Calculated properties

Crystal; Space group; Functional; Average volume per atom [Å³ per atom]; measured
Ba2CaSeO6; Fm-3m, cubic; SevenNet-l3i5 (machine-learned potential); 14.3; -
MgZn3Ga2P2N8; P1, triclinic; GGA-PBEsol; 10.7; -
La-Ag-Sn compound La5Ag4Sn; P4/mmm, tetragonal; r²SCAN; 28.4; -
MgZnW2O8; P2; GGA-PBEsol; 11.0; -
Ni2SiGe; P21; r²SCAN; 12.0; -
Cr-Pd compound Cr3Pd; Pm-3n, cubic; GGA-PBEsol; 12.1; -
tetragonal CsO2; I4/mmm; GGA-PBEsol; 22.2; volume 24.55 Å³/atom (diffraction)
NaAgGa2Te4 (sodium silver gallium telluride); I-4, tetragonal; MACE-MPA-0 (machine-learned potential); 33.6; -